Within DFT (r2SCAN), PbSn4 [I-4m2] (remark: doubtful) is found to have a density of states N(E) averaged over approximately E_F ± 0.2 eV of 0.087 states/eV per atom.

ordered Cd0.5Hg0.5S0.5Te0.5 [R3m] (at 1.5 GPa) was studied in Stillinger-Weber (force field) (remark: without LO-TO splitting), where its highest-frequency Γ mode without LO–TO splitting equals 338 cm^-1.

Within SevenNet-0 (machine-learned potential), titanium dioxide [I4/m] is found to have a cell volume per atom of 12.2 Å^3/atom. As measured, TiO2 (P42/mnm) has a volume of 10.38 Å³/atom (diffraction).

Within DFT (r2SCAN), fcc copper is found to have a compression modulus of 161 GPa. Experimentally, it has a bulk modulus of 138 GPa (293 K).

Pb2ZrSnO6 [P4mm] (at 7.5 GPa) was studied in DFT (PBEsol), where its cell volume per atom equals 13.4 Å^3/atom.

CdZnW2O8 [P2] was studied in DFT (LDA), where its calculated direct gap E_g,dir equals 2.877 eV.

WMo3Se8 [Imm2] (+0.8% biaxial strain in the (010) plane) was studied in PBE+D3(BJ), where its length of lattice vector a equals 3.305 Å, its lattice constant b equals 25.39 Å, its unit-cell edge length c equals 5.726 Å, its theoretical density equals 7.625 g cm⁻³, its ⟨d_NN⟩ equals 2.534 Å and its min. W–1NN distance equals 2.534 Å.

ordered CrHf0.5Zr0.5N2 [Cmmm] (-3% biaxial strain in the (001) plane) was studied in SCAN, where its calculated electronic band gap equals 0.00 eV.